Computed values

Within PBE+D3(BJ), VSe2 (space group #164) (cell parameters taken from HfSe2) is found to have a total magnetic moment per atom of 0.36 Bohr magnetons per atom.

Experiment gives Fe0.5Pd0.5 (alloy, Fm-3m) a saturation moment per atom of 1.604 μB. Within r2SCAN meta-GGA, FePd (space group Pm-3m) (remark: not the ground state) is found to have a total magnetic moment per atom of 1.81 Bohr magnetons per atom.

Within r2SCAN meta-GGA, Li14Mn2O9 (space group #147) is found to have a total magnetic moment per atom of 0.40 Bohr magnetons per atom.

CaHfCo5Ni5 (space group #35) was studied in DFT-LDA, where its total magnetic moment per atom equals 0.68 Bohr magnetons per atom.

Within DFT (PBE), MoVSe4 (space group #187) (cell parameters taken from MoVS4) is found to have a total magnetic moment per atom of 0.13 Bohr magnetons per atom.

Within DFT-LDA, MnFe3B4 (space group #6) (-2% equibiaxial strain in (001)) is found to have a total magnetic moment per atom of 0.67 Bohr magnetons per atom.

pyrophanite (MnTiO3) (space group #148) (-1.5% equibiaxial strain in (0001)) was studied in HSE06 hybrid DFT, where its total magnetic moment per atom equals 0.00 Bohr magnetons per atom.

Within PBE+U, LiV4Cd3O12 (space group #148) is found to have a total magnetic moment per atom of 0.15 Bohr magnetons per atom.

Within r2SCAN meta-GGA, TiCoAl2 (space group #156) is found to have a total magnetic moment per atom of 0.23 Bohr magnetons per atom.

Cr3Nb2N5 (space group #166) (at a pressure of 3 GPa) was studied in DFT (PBE), where its total magnetic moment per atom equals 0.58 Bohr magnetons per atom.

Within revPBE, Co4AgCu3 (space group #139) (+2.4% strain along [001], no Poisson relaxation) is found to have a total magnetic moment per atom of 0.88 Bohr magnetons per atom.

ZrMnCoAl (space group #216) was studied in DFT (PBE), where its total magnetic moment per atom equals 0.24 Bohr magnetons per atom.

Within vdW-DF-cx, Na4RuIrO6 (space group C2) (at 4 GPa) is found to have a total magnetic moment per atom of 0.25 Bohr magnetons per atom.

When Ni3Mn (Pm-3m) is measured, the saturation moment per atom is 1.1 μB (Cu3Au type, 0 K, ordered state). L12 Ni3Mn (space group Pm-3m) was studied in TPSS, where its total magnetic moment per atom equals 1.23 Bohr magnetons per atom.

Within PBE+U, Sr4Mn9O17 (space group C2) is found to have a total magnetic moment per atom of 1.23 Bohr magnetons per atom.

Within HSE06 hybrid DFT, LiCo2O3 (space group #15) is found to have a total magnetic moment per atom of 0.50 Bohr magnetons per atom.

Within DFT (PBE), Ni21B6Pb2 (space group Fm-3m) is found to have a total magnetic moment per atom of 0.02 Bohr magnetons per atom.

Within DFT (PBE), NbMn2Al (space group #225) (-0.5% equibiaxial strain in (001)) is found to have a total magnetic moment per atom of 0.50 Bohr magnetons per atom.

SrFe2Mn2O8 (space group #148) was studied in r2SCAN meta-GGA, where its total magnetic moment per atom equals 0.00 Bohr magnetons per atom.

PbTi2ZrO6 (space group #123) was studied in r2SCAN meta-GGA, where its total magnetic moment per atom equals 0.17 Bohr magnetons per atom.

Within PBE0, CsRbMnCl4 (space group #107) ((101)-layered antiferromagnetic order) is found to have a total magnetic moment per atom of 0.00 Bohr magnetons per atom.

CoPtCu4 (space group #166) was studied in r2SCAN meta-GGA, where its total magnetic moment per atom equals 0.35 Bohr magnetons per atom.

Within DFT (PBEsol), GaCrP (space group #189) (+1.6% strain along [1-100], no Poisson relaxation) is found to have a total magnetic moment per atom of 0.17 Bohr magnetons per atom.

Within rev-vdW-DF2+U, Ba2FeTaO6 (space group P4/mmm) (-3% biaxial strain in the (001) plane, other dimensions held) (remark: not the ground state) is found to have a total magnetic moment per atom of 0.50 Bohr magnetons per atom.